{"formula": "Cu2HgBrCl2I", "sg": "P1", "xc": "DD-RSH-CAM", "theoretical electronic band gap [eV]": 2.86}
{"formula": "Fe2O3", "sg": "R-3c", "xc": "r2SCAN+SOC", "remark": "doubtful", "largest magnitude of the atomic orbital moment μ_L [Bohr magnetons]": 0.028}
{"formula": "TiMgNa2Te4", "sg": "P2/m", "xc": "PET-OMAD-S (machine-learned potential)", "remark": "without LO-TO splitting", "maximum zone-center phonon frequency (no LO-TO splitting) [cm^-1]": 235}
{"formula": "ZrMg2S3O", "sg": "Cm", "xc": "DFT-r2SCAN", "theoretical electronic band gap [eV]": 2.42}
{"formula": "SnMoTi2", "sg": "P4/mmm", "xc": "DFT-r2SCAN", "resistivity ρ at 300 K [μΩ cm]": 33.6}
{"formula": "ordered Ca2MgSb1.5As0.5", "sg": "Cm", "xc": "DFT-PBEsol", "atomic volume [Å³ per atom]": 28.2}
{"formula": "HgCuAgGeTe4", "sg": "I-4", "xc": "DFT-HSE06", "theoretical electronic band gap [eV]": 0.27}
{"formula": "Pt2Nb", "sg": "Immm", "case": "uniaxially strained by +2% along [010]", "xc": "DFT-r2SCAN", "largest Nb–ligand distance in the first coordination shell [Å]": 2.829, "⟨ε_⊥⟩ [%]": -0.748}
{"formula": "ordered BaSe0.5S0.25Te0.25", "sg": "Pmmm", "xc": "DFT (LDA)", "energy of mixing ΔE_mix (reference states: Ba4Se3Te and Ba4S3Te, both in space group Pmmm) [meV atom⁻¹]": -5.242}
{"formula": "Ba2Mg2Se3S", "sg": "Pmm2", "xc": "DFT-PBEsol", "average high-frequency dielectric constant": 5.723, "mean long-wavelength refractive index": 2.392}
{"formula": "cubic SiB6", "expt.": "volume 10.06 Å³/atom (diffraction)", "xc": "DFT-HSE06", "atomic volume [Å³ per atom]": 9.9}
{"formula": "Pd8Te", "sg": "I4/mmm", "xc": "r2SCAN+SOC", "remark": "doubtful: it includes the strain energy of another functional's geometry", "ΔH_f [eV/atom]": -0.13}
{"formula": "LuSr2AsO6", "sg": "Fm-3m", "xc": "DFT-r2SCAN", "remark": "doubtful", "hole effective mass (harmonic mean over directions) [m0]": 1.581}
{"formula": "BiNa2OF5", "sg": "I4mm", "xc": "DFT-r2SCAN", "theoretical E_g (direct) [eV]": 2.398}
{"formula": "Sn7GeAs8Se8", "sg": "P2", "xc": "DFT (LDA)", "theoretical E_g (direct) [eV]": 1.235}
{"formula": "AlAgSe2", "sg": "P3m1", "case": "(0001) plane strained biaxially by -1%", "xc": "OFR2", "E_strain [meV atom⁻¹]": 1.846, "average in-plane stress (tensile positive) [GPa]": -1.332}
{"formula": "Hf3MoC4", "sg": "Pm-3m", "xc": "PET-OMAD-S (machine-learned potential)", "atomic volume [Å³ per atom]": 11.6}
{"formula": "YScB4", "sg": "P6/mmm", "xc": "HSE12", "lowest zone-center optical phonon frequency (negative if imaginary) [cm^-1]": 222.2}
{"formula": "β-SrBr2", "expt.": "SrBr2 (P4/n): volume 32.22 Å³/atom (diffraction)", "xc": "DFT-r2SCAN", "atomic volume [Å³ per atom]": 33.9}
{"formula": "4H-SiC", "case": "under 15 GPa pressure", "expt.": "SiC (R3m) at ambient pressure: volume 10.36 Å³/atom (diffraction)", "xc": "MS0", "atomic volume [Å³ per atom]": 9.8}
{"formula": "Mg2Fe", "sg": "Cmcm", "xc": "DFT-PBEsol", "total magnetic moment per atom [μ_B/atom]": 0.75}
{"formula": "Sn7STe6", "sg": "R-3m", "xc": "DFT-HSE06", "remark": "doubtful: the gap is so narrow that the bands may be crossed or inverted", "theoretical E_g (direct) [eV]": 0.159}
{"formula": "ScRuNiIn", "sg": "F-43m", "xc": "GAM", "atomic volume [Å³ per atom]": 16.5}
{"formula": "NaRbSe", "sg": "P4/nmm", "xc": "DFT-r2SCAN", "atomic volume [Å³ per atom]": 34.0}
{"formula": "Nb2MoCo", "sg": "P4/mmm", "xc": "DFT-PBEsol", "aggregate compressional wave velocity V_P [km/s]": 5.579, "polycrystalline transverse sound velocity [km/s]": 2.683, "Debye temperature from elastic constants [K]": 363.1}
{"formula": "CuCeGe", "sg": "P6_3/mmc", "case": "(0001) plane strained biaxially by +1.6%", "expt.": "unstrained CuCeGe (P63/mmc): a = 4.286, c = 7.928 Å (15 K, neutron powder diffraction)", "xc": "DFT-PBEsol", "unit-cell edge length a [Å]": 4.267, "unit-cell edge length c [Å]": 7.511, "mass per unit volume [g/cm³]": 7.747, "mean nearest-neighbour (NN) spacing [Å]": 2.675, "shortest Ce–neighbor distance in the first coordination shell [Å]": 3.098, "largest Ce–ligand distance in the first coordination shell [Å]": 3.098}
{"formula": "Mg6Te5S", "sg": "Pm", "xc": "DFT-r2SCAN", "static dielectric constant": 7.4}
{"formula": "Lu2ZrIn", "sg": "P4/mmm", "xc": "DFT-r2SCAN", "mean density of states in a window of roughly ±0.2 eV centred on E_F [states/eV per atom]": 0.819, "average v_F [10⁵ m/s]": 3.806}
{"formula": "CrLi2OCl5", "sg": "Cm", "xc": "DFT-HSE06", "ΔH_f [eV/atom]": -1.37}
{"formula": "LiMg5", "sg": "P-62m", "xc": "DFT-r2SCAN", "mean density of states in a window of roughly ±0.2 eV centred on E_F [states/eV per atom]": 0.309, "Drude ħω_p (rms average over x, y and z) [eV]": 6.019, "Drude plasma frequency for light polarized in the basal plane [eV]": 5.881, "ω_p ∥ c [eV]": 6.285, "orientationally averaged ρλ figure of merit [10⁻¹⁶ Ω m²]": 13.89, "basal-plane resistivity scaling figure of merit (ρ_0λ) [10⁻¹⁶ Ω m²]": 14.46}
{"formula": "AlCa3O", "sg": "Pm-3m", "case": "uniaxially strained by -1% along [110]", "xc": "MACE-MPA-0 (machine-learned potential)", "atomic volume [Å³ per atom]": 22.8}
{"formula": "Ga7P4Sb3", "sg": "R3m", "case": "keeping the Ga7P4As3 lattice", "xc": "DFT-r2SCAN", "mean nearest-neighbour (NN) spacing [Å]": 2.338, "mean bond length between the Sb site and its 4 nearest neighbours [Å]": 2.494}